U5Re3C8 (P4/mbm): theory against experiment

Volume. Calculations give 13.35 Å³/atom with r2SCAN. Measurements give 13.21 Å³/atom (diffraction).